Calculated properties

Compound, Space group, System, Functional, Result, experiment
NiCo₂Mn, P4/mmm, -, PET-OMat-S (machine-learned potential), bulk modulus B0 112 GPa, -
CoPt₂Si, Fmmm, -, v2-sregTM, net magnetization 0.4 μ_B/atom, -
AgCo, P4/nmm, -, MACE-MPA-0 (machine-learned potential), volume 15 A^3/atom, -
TaSrNO₂, Ima2, -1.5% biaxial strain in the (001) plane, evGW0@r²SCAN, calculated energy band gap 1.9 eV, "unstrained TaSrNO2 (alloy, I4/mcm): band gap 2.2 eV"